Computed values

We ran rev-vdW-DF2 on an atomically thin sheet of rhombohedral bismuth(III) selenide (space group R-3m, No. 166) (1-layer) and found that its electron affinity is 5.2 eV. When a neutral P interstitial in Cu3PS4 (space group Pmn21) (32-atom cell, from the pure elements) is calculated with PET-OMat-S (machine-learned potential), the defect formation enthalpy ΔHf is 1.9 eV. We ran HSE on a sheet of W3S5Se (space group Cm) (1 layer) (remark: doubtful) and found that its electron affinity is 3.3 eV. We ran GGA-PBEsol on Bi2O3 (space group R-3c) and found that its volume is 16 Å³ per atom. In the lab, Bi2O3 (P-421c) shows a volume of 16.91 Å³/atom (diffraction). When an atomically thin sheet of α-stannous oxide (thickness of 3 layers) is calculated with LDA, the ionisation energy is 4.3 eV. Experiment gives SnO (P4/nmm) an ionisation energy of 4.65 eV (film, p-type, measured in air, photoelectron spectroscopy in air). When ordered In0.5Ga0.5Te (space group P-6m2, No. 187) is calculated with PET-OMat-S+D3(BJ) (machine-learned potential), the E_form is -0.3 eV atom⁻¹. We ran WC on the (110) surface of NbTaMo2 (space group Fm-3m) (9.0 Å film) and found that its D(E) averaged from about 0.2 eV below to about 0.2 eV above EF is 0.917 states/eV per atom. When the Al3InP2Sb2 (010) surface (space group Cm, No. 8) (4.2 Å thick film) is calculated with r²SCAN, the calculated VBM–CBM gap is 2.0 eV. When magnesium metasilicate (space group C2/m, No. 12) is calculated with LDA, the electron band mass is 0.39 m_0. We ran r²SCAN on a Cs_K center in Cl5KSn2 (space group Fmmm, No. 69) (substituted fraction x = 1/4) and found that its a is 11.42 Å, its b-axis lattice constant is 11.42 Å, its cell parameter along the c axis is 14.34 Å, its ⟨dNN⟩ (dopant site, 10-fold coordination) is 3.544 Å and its change in average atomic volume is 3.185 %. We ran revPBE on the CaHfSi2 (010) surface (space group Amm2, No. 38) (10.0 Å thick film) and found that its DOS at EF is 0.548 states/eV per atom. When the rutile ruthenium(IV) oxide (100) surface (11.2 Å thick film) is calculated with GGA-PBEsol, the E_vac − EF is 5.6 eV. Measurements on RuO2 (P42/mnm) find a work function of 4.9 eV. When an In_Ta center (site 2 of 4) in C2SiTa (space group P3m1, No. 156) (In doping level: 25%) is calculated with r²SCAN, the a is 3.237 Å, the cell parameter along the c axis is 22.06 Å, the ⟨dNN⟩ (dopant site, 4-fold coordination) is 2.155 Å and the change in average atomic volume is 2.132 %. When a neutral Ga_i center in AgCuGa2O4 (space group P-6m2, No. 187) (32-atom cell, μi = μi(pure element)) is calculated with GGA-PBE (remark: doubtful: it includes the strain energy of another functional's geometry), the defect formation enthalpy ΔHf is 3.1 eV. When a neutral Ge_i center in GeSeSn4Te4 (space group Cm, No. 8) (30-atom cell, μi = μi(pure element)) is calculated with RPBE (remark: doubtful: it includes the strain energy of another functional's geometry), the defect formation enthalpy ΔHf is 2.6 eV. We ran LDA on a Se_P center (next to 3 Al and 1 In) in Al2AsInP2 (space group P3m1, No. 156) (Se doping level: 12.5%) (remark: doubtful) and found that its total spin magnetic moment of the cell is 0.001 μ_B and its maximum site-projected spin moment is 0.000 μ_B. We ran HSE on AgCrTe2 (space group P-3m1, No. 164) and found that its net magnetic moment μ is 0.8 μB/atom. When the Al6Co2NiRu3 (10-10) surface (space group P-3m1, No. 164) (3.6 Å thick film) is calculated with GGA-PBEsol, the D(E) averaged from about 0.2 eV below to about 0.2 eV above EF is 0.863 states/eV per atom, the spin polarization around the Fermi energy is -50.41 % and the maximum site-projected spin moment is 1.278 μ_B. We ran GGA-PBEsol on the sodium bismuth sulfide (010) surface (space group Fdd2, No. 43) (11.6 Å thick film) and found that its mean nearest-neighbour (NN) spacing is 2.683 Å, its film thickness (nucleus to nucleus) is 8.977 Å and its minimum atomic pair distance r_min is 2.519 Å. When an atomically thin sheet of As3Br3Sb4 (space group C2/m, No. 12) (thickness of 2 layers) is calculated with r2SCAN+D3(BJ)-ATM, the electron affinity is 5.0 eV. We ran LAK on Sc substituting for Zr in HfZrN2 (space group P-3m1) (1 in 8) (remark: doubtful: it includes the strain energy of another functional's geometry) and found that its substitution energy E_sub is -0.2 eV. When the diamond-cubic germanium (111) surface (H-terminated 13.3 Å slab) is calculated with GGA-PBEsol (remark: doubtful: it includes the strain energy of another functional's geometry), the surface energy γ relative to the bulk crystal and gas-phase H2 is 0.278 J/m^2. When O5TaV (space group Pnma, No. 62) is calculated with GGA-PBEsol, the E_form is -2.7 eV atom⁻¹. We ran GGA-PBEsol on a (11-20) film of InAlN2 (about 8 Å thick (on the ordered crystal's own axes), with Ga for the outermost In) and found that its electron affinity is 4.4 eV.